Calculated properties

Formula	Space group	System	lab value	Method	V/N [Å³ per atom]
BaHCl	P63/mmc, No. 194	-	BaHCl (P4/nmm): volume 23.32 Å³/atom (diffraction)	PET-OMAD-S (machine-learned potential)	22.5
Sb2SeTe2	C2/m, No. 12	-	Sb2SeTe2 (R-3m): volume 30.32 Å³/atom (302 K, diffraction)	PET-OMAD-S+D3(BJ) (machine-learned potential)	27.2
ordered Zr0.5Ti0.5Si2	Amm2, No. 38	+1% (001) biaxial strain	-	PBE	15.8
Cd3TeO6	P21/c, No. 14	-3% (010) biaxial strain	-	PBEsol	12.2
GaAl2Sb3	P3m1	-	-	r²SCAN	29.3
Al5NP4	Imm2	+0.8% uniaxial strain along [010]	-	GFN1-xTB (tight binding)	19.6
AlB2N2P	Cm, No. 8	+1% (001) biaxial strain	-	PBE+D3(BJ)	11.4
ordered In0.875Al0.125P0.75As0.25	Pm, No. 6	-	-	MACE-MPA-0+D3(BJ) (machine-learned potential)	25.8